Formula & Symmetry & Functional & Formation energy [eV per atom] & experiment \\
\hline
Sm₃AlGeS₇ & P6₃ & HSE06 & -1.73 & - \\
PaC & Fm-3m & r2SCAN & -0.57 & - \\
Cs₄Ge₄O₆SeS₃ & R3m & HSE06 & -1.47 & - \\
NaHoF₄ & P4/nbm & r2SCAN0 & -4.12 & NaHoF4 (alloy, P-6): formation enthalpy = -2308 kJ/mol (298 K, oxide melt solution calorimetry) \\